rhombohedral Ga4Te2SeS (space group R3m); r2SCAN+rVV10; cell volume per atom: 26.6 Å^3/atom
VAu4 (space group I4/mmm), +1.5% biaxial strain in the (001) plane; HSE03; cell volume per atom: 16.8 Å^3/atom
hexagonal ZrCuSn (space group P-6m2); SevenNet-0 (machine-learned potential); cell volume per atom: 19.5 Å^3/atom
tetragonal NaCd2GaSe4 (space group I-42m); PET-MAD-S 1.6 (machine-learned potential); cell volume per atom: 27.8 Å^3/atom
wurtsalt ZnZrN2, (0001) biaxial strain, ε = +1.5%; PET-MAD-S 1.6 (machine-learned potential); cell volume per atom: 12.5 Å^3/atom
antifluorite Ca2Sn, uniaxial [001] strain of +1%; PET-OMat-S+D3(BJ) (machine-learned potential); cell volume per atom: 34.9 Å^3/atom
tetragonal CrLi8 (space group I4/mmm); DFT-HSE06; cell volume per atom: 19.6 Å^3/atom
MoSnPtS6 (space group Cm); rVV10; cell volume per atom: 21.1 Å^3/atom
Ga2Se2Te (space group I41md), -3% uniaxial strain along [001]; PET-OMAD-S (machine-learned potential); cell volume per atom: 27.6 Å^3/atom; vs experiment: unstrained Ga2Se2Te (I41md): volume 28.26 Å³/atom (diffraction)
rhombohedral Sb (space group R-3m), +1% biaxial strain in the (11-20) plane; DFT-r2SCAN; cell volume per atom: 32.1 Å^3/atom; vs experiment: unstrained Sb (R-3m): volume 30.14 Å³/atom (diffraction)
tetragonal Mg2NbCu3 (space group P4/mmm); DFT-HSE06; cell volume per atom: 15.3 Å^3/atom
rhombohedral Cd4BeTe5 (space group R3m), uniaxial [0001] strain of -1%; DFT-r2SCAN; cell volume per atom: 32.6 Å^3/atom
TaPd2Al (space group P4/mmm), +2% biaxial strain in the (001) plane; MS0; cell volume per atom: 15.0 Å^3/atom
cubic TiRhCoZn (space group F-43m), at 20 GPa; DFT-PBEsol; cell volume per atom: 11.8 Å^3/atom
Ba3SnS4 (space group Pmm2), at 6 GPa; PET-OMAD-S (machine-learned potential); cell volume per atom: 25.9 Å^3/atom
tetragonal SrMg2La (space group P4/mmm); DFT-PBEsol; cell volume per atom: 32.4 Å^3/atom